DFT results

Task: estimate the LDA result for cubic perovskite cesium zinc trifluoride.
Answer: G_VRH 41.99 GPa, Young's modulus (Voigt–Reuss–Hill average) 109.4 GPa, C11 138.2 GPa, C12 70.01 GPa and C44 48.27 GPa

Task: estimate the r2SCAN+rVV10 result for BeZn2 (space group Amm2, No. 38).
Answer: density of states within about 0.2 eV of the Fermi energy 0.179 states/eV per atom

Q: What does Tersoff (force field) give for ordered Si0.5Ge0.5 (space group P3m1, No. 156) (+1.6% biaxial strain in the (0001) plane)?
A: The cell volume per atom is 22 Å^3/atom.

Task: estimate the optB86b-vdW result for gold dioxide (space group Cmcm, No. 63).
Answer: density of states within about 0.2 eV of the Fermi energy 0.774 states/eV per atom

Q: What does LDA give for a two-dimensional crystal of molybdenum ditelluride (remark: without LO-TO splitting)?
A: The highest-frequency Γ mode without LO–TO splitting is 299 1/cm.

Task: estimate the PBE+SOC result for rhombohedral antimony (space group R-3m, No. 166) (remark: doubtful).
Answer: density of states within about 0.4 eV of the Fermi energy 0.179 states/eV per atom

Task: estimate the PBEsol result for a two-dimensional crystal of ReMoS4 (on the lattice of ReMoSe4).
Answer: mean nearest-neighbour distance 2.380 Å, distance between the outermost atomic planes 3.110 Å and mean distance between the sulfur site and the 3 closest atoms 2.399 Å

Q: What does r2SCAN give for CsNbSe3 (space group Pm-3m, No. 221)?
A: The ρ_calc is 5.592 g/cm³, the mean nearest-neighbour distance is 2.794 Å, the unit cell dimension a is 5.160 Å and the mean distance between the selenium site and the 2 closest atoms is 2.580 Å.

Task: estimate the PET-OMat-S+D3(BJ) (machine-learned potential) result for ordered GaP0.5As0.25Sb0.25 (space group Pm, No. 6).
Answer: G_VRH 38.51 GPa, Young's modulus (Voigt–Reuss–Hill average) 96.69 GPa, νH 0.256, Vickers hardness HV from an empirical formula 5.815 GPa, vL (polycrystal) 4.910 km s⁻¹ and transverse sound velocity vt of the polycrystalline aggregate 2.814 km s⁻¹

Q: What does PBE give for cubic cesium lead bromide?
A: The unit cell dimension a is 6.006 Å, the ρ_calc is 4.444 g/cm³, the mean nearest-neighbour distance is 3.252 Å and the minimum nearest-neighbour distance for Pb is 3.003 Å.
Experiment gives it a = 5.874 Å (cubic perovskite). Experiment gives CsPbBr3 (orthorhombic, Pnma) a density of 4.87 g/cm³ (300 K).

Task: estimate the HSE06@PBE result for ordered Ga0.5Al0.5N (space group R3m, No. 160).
Answer: theoretical Eg^dir 3.808 eV

Q: What does PBE give for ordered GeS0.5Te0.5 (space group Pm, No. 6)?
A: The cell volume per atom is 26 Å^3/atom.

Task: estimate the EAM (force field) result for CoAl3 (space group P4/mmm) (-1.2% uniaxial strain along [100]) (remark: without LO-TO splitting).
Answer: highest-frequency Γ mode without LO–TO splitting 302 1/cm

Q: What does PBEsol+D3(BJ) give for NaHg3 (space group Pm-3m, No. 221)?
A: The cell volume per atom is 21 Å^3/atom.

Q: What does PBEsol give for ordered In0.5Ga0.5Se0.5Te0.5 (space group P42/mcm, No. 132)?
A: The ρ_calc is 6.174 g/cm³, the mean nearest-neighbour distance is 2.726 Å, the unit cell dimension a is 8.065 Å and the c-axis lattice parameter is 6.469 Å.

Q: What does r2SCAN give for CuMnO2 (space group C2/m, No. 12) (+3.6% shear strain between [001] and [010]) (remark: not the ground state)?
A: The max. atomic spin moment ms is 3.311 μ_B.
Experiment gives CuMnO2 (C2/m) an ordered moment of 3.03 μB (for Mn, roughly, at 4 K, by neutron diffraction, on a powder).

Q: What does PBE give for SnSi2O6 (space group C222, No. 21) (on the lattice of GeSi2O6)?
A: The mean nearest-neighbour distance is 1.639 Å and the mean distance between the tin site and the 4 closest atoms is 1.930 Å.

Task: estimate the PBEsol result for SnZrSi2O8 (space group P3m1, No. 156).
Answer: E_f -2.4 eV/atom

Q: What does PBEsol+U give for ThY (space group Pm-3m, No. 221)?
A: The cell volume per atom is 31 Å^3/atom.

Task: estimate the revPBE result for B2 AuCd (space group Pm-3m, No. 221) (+0.8% biaxial strain in the (001) plane).
Answer: frequency of the lowest Γ-point optical mode (negative values denote imaginary frequencies) 116.0 1/cm

Q: What does SCAN give for Sc2BiAlO6 (space group P-6m2) (remark: doubtful)?
A: The effective mass of electrons is 0.66 m_0.

Task: estimate the PBEsol result for HfTi3O8 (space group Cmmm).
Answer: cell volume per atom 11 Å^3/atom

Task: estimate the PBEsol result for ordered CdS0.5Se0.5 (space group P3m1, No. 156).
Answer: hole effective mass mh* harmonically averaged over directions 0.231 m_0

Task: estimate the PBEsol result for CoNi3 (space group I4/mmm, No. 139) (+3% uniaxial strain along [001], other dimensions held).
Answer: density of states within about 0.2 eV of the Fermi energy 1.300 states/eV per atom, Fermi-surface average of vF 2.582 10⁵ m/s, spin polarization near the Fermi level -74.41 %, max. atomic spin moment ms 1.758 μ_B, strain energy per atom 8.752 meV per atom and σ (uniaxial, tension positive) 9.135 GPa
Measurements on unstrained CoNi3 (Fm-3m) find an ordered moment of 1.9 μB (for Co, neutron diffraction).